A nanosheet of monoclinic NbSn2S6 (No. 12) (1-layer-thick film) was studied in HSE06+D3(BJ), where its calculated bandgap equals 0.0 eV.
wurtzite-stannite Ag2HgSnSe4 was studied in DFT-r2SCAN, where its a-axis lattice constant equals 8.464 Å, its b-axis lattice constant equals 7.502 Å and its lattice parameter c equals 7.102 Å. Measurements on it find a = 8.461, b = 7.34, c = 6.99 Å (diffraction, on the paper's own axes).
Bi3SbSeTe5 (Pm) was studied in rev-vdW-DF2, where its median optical excitation energy equals 1.704 eV and its enthalpy of mixing ΔH_mix from the P2/m end members Sb4SeTe5 and Bi4SeTe5 equals 2.353 meV/atom.
A nanosheet of monoclinic ordered HfS0.5Te1.5 (No. 12) (layer count 3) was studied in rVV10, where its cleavage energy equals 0.3 J m⁻².
A neutral Al-on-Cu antisite defect in θ-Al2Cu (No. 140) (24-atom supercell) was studied in DFT-r2SCAN, where its DOS near E_F (about ±0.4 eV) equals 0.297 states/eV per atom.
Within DFT-HSE06, a neutral interstitial O atom in hexagonal Ti5Co3 (No. 193) (supercell of 32 atoms, under titanium-rich conditions) (remark: doubtful: it includes the strain energy of another functional's geometry) is found to have a defect formation energy of -5.7 eV.
A Cl-on-P substitution (next to 3 Mn and 6 Rh) in hexagonal MnRhP (No. 189) (1-in-9 replacement) was studied in DFT-r2SCAN, where its a-axis lattice constant equals 6.317 Å, its lattice parameter c equals 3.620 Å, its mean distance between the dopant and its 9 nearest neighbours equals 2.625 Å and its ΔV_atom/V_atom equals 4.050 %.
Within TM, orthorhombic TaNb3Ir5 (No. 44) (remark: doubtful: the cells may differ in a second way, such as a distortion that only some of them made, so their differences needn't come from the stated change) is found to have a DOS near E_F (about ±0.4 eV) of 0.622 states/eV per atom.